{"compound": "monoclinic SSeZr", "space_group": "P2/m", "method": "rev-vdW-DF2", "E_f [eV/atom]": -1.54}
{"compound": "CsRbZn2Sb2", "space_group": "P-3m1", "method": "PET-OMat-S (machine-learned potential)", "E_f [eV/atom]": -0.37}
{"compound": "tetragonal Al2CuTi2", "space_group": "I4mm", "method": "r2SCAN", "E_f [eV/atom]": -0.37}
{"compound": "CdI2-type silicon disulfide", "experiment": "SiS2 (Ibam): formation enthalpy -250 kJ/mol, or -0.88 eV/atom (298 K, thermochemical tables)", "method": "SCAN", "remark": "doubtful: it includes the strain energy of another functional's geometry", "E_f [eV/atom]": -0.66}
{"compound": "orthorhombic GeLaNiSn", "space_group": "Cmcm", "method": "OFR2", "remark": "doubtful: it includes the strain energy of another functional's geometry", "E_f [eV/atom]": -0.76}
{"compound": "orthorhombic AlCoNiYZr", "space_group": "Pmm2", "system": "1 + 1 superlattice", "method": "PET-OMat-S (machine-learned potential)", "E_f [eV/atom]": -0.46}
{"compound": "tetragonal CdRu2Y3", "space_group": "P4/mmm", "method": "PET-OMAD-S (machine-learned potential)", "E_f [eV/atom]": -0.35}
{"compound": "tetragonal Ga2O8PV", "space_group": "P-4", "system": "2 + 2 superlattice", "method": "PBEsol", "E_f [eV/atom]": -2.19}
{"compound": "TiNb2Mo3", "space_group": "Cmmm", "method": "LDA", "remark": "doubtful: it includes the strain energy of another functional's geometry", "E_f [eV/atom]": -0.10}
{"compound": "tetragonal diplatinum silicide", "experiment": "formation enthalpy -190 kJ/mol (298.15 K, calorimetry)", "method": "r2SCAN", "E_f [eV/atom]": -0.77}
{"compound": "tetragonal Ga2Nb2TaW", "space_group": "P4mm", "system": "2 + 2 superlattice", "method": "r2SCAN+rVV10", "remark": "doubtful: it includes the strain energy of another functional's geometry", "E_f [eV/atom]": -0.15}
{"compound": "In2AsP", "space_group": "Cm", "method": "WC", "remark": "doubtful: it includes the strain energy of another functional's geometry", "E_f [eV/atom]": -0.20}
{"compound": "hexagonal CaFeNi3Ru", "space_group": "P6/mmm", "system": "1 + 1 superlattice", "method": "TPSS", "remark": "doubtful: it includes the strain energy of another functional's geometry", "E_f [eV/atom]": 0.12}
{"compound": "monoclinic Au3Cu3Pt2", "space_group": "P2/c", "system": "2 + 2 superlattice", "method": "r2SCAN", "E_f [eV/atom]": -0.07}
{"compound": "HfNiAuAl", "space_group": "P-3m1", "method": "LDA", "remark": "doubtful: it includes the strain energy of another functional's geometry", "E_f [eV/atom]": -0.64}
{"compound": "tetragonal EuFLiTe", "space_group": "P4/nmm", "method": "PBEsol", "E_f [eV/atom]": -2.24}
{"compound": "NbIrCo2", "space_group": "Ama2", "method": "BEEF-vdW", "remark": "doubtful", "E_f [eV/atom]": -0.29}
{"compound": "hexagonal Fe6IrRu", "space_group": "P-6m2", "system": "1 + 1 superlattice", "method": "LDA", "remark": "doubtful: it includes the strain energy of another functional's geometry", "E_f [eV/atom]": -0.13}
{"compound": "orthorhombic CrFeInY2", "space_group": "Pmma", "system": "2 + 2 superlattice", "method": "r2SCAN", "E_f [eV/atom]": 0.09}
{"compound": "tetragonal NaPoS2", "space_group": "I41/amd", "method": "PET-MAD-S 1.6 (machine-learned potential)", "E_f [eV/atom]": -0.63}
{"compound": "Nb6CoRh", "space_group": "Pm-3", "system": "1 + 1 superlattice", "method": "SevenNet-0 (machine-learned potential)", "E_f [eV/atom]": -0.13}
{"compound": "tetragonal Hf4SnZn", "space_group": "P4/nmm", "system": "2 + 2 superlattice", "method": "MACE-MPA-0 (machine-learned potential)", "E_f [eV/atom]": -0.19}
{"compound": "tetragonal Cu2MoTi3", "space_group": "P4/mmm", "method": "PBEsol", "E_f [eV/atom]": -0.10}
{"compound": "Zr4CuZnGa2", "space_group": "R-3m", "method": "optB88-vdW", "remark": "doubtful: it includes the strain energy of another functional's geometry", "E_f [eV/atom]": -0.35}
{"compound": "trigonal CaMgO2S2Zn2", "space_group": "P3m1", "system": "1 + 1 superlattice", "method": "SevenNet-0 (machine-learned potential)", "E_f [eV/atom]": -1.69}
{"compound": "orthorhombic AlPdY2", "space_group": "Amm2", "method": "PET-OMat-S (machine-learned potential)", "E_f [eV/atom]": -0.64}
{"compound": "monoclinic GeSSe", "space_group": "Pc", "system": "1 + 1 superlattice", "method": "MACE-MPA-0+D3(BJ) (machine-learned potential)", "E_f [eV/atom]": -0.33}
{"compound": "cubic AgAuTi6", "space_group": "F4132", "system": "2 + 2 superlattice", "method": "BEEF-vdW", "E_f [eV/atom]": -0.11}
{"compound": "Ir3Rh3Sn2", "space_group": "R-3m", "system": "2 + 2 superlattice", "method": "PET-OMAD-S (machine-learned potential)", "E_f [eV/atom]": -0.13}
{"compound": "Ta3Zn", "space_group": "Pm-3n", "method": "PBEsol", "E_f [eV/atom]": 0.09}
{"compound": "orthorhombic CoNiTa4", "space_group": "Cmme", "system": "1 + 1 superlattice", "method": "HSE06", "remark": "doubtful: it includes the strain energy of another functional's geometry", "E_f [eV/atom]": -0.14}
{"compound": "orthorhombic ordered Ta0.5Nb0.5Co2", "space_group": "Pmma", "system": "2 + 2 superlattice", "method": "r2SCAN", "E_f [eV/atom]": -0.03}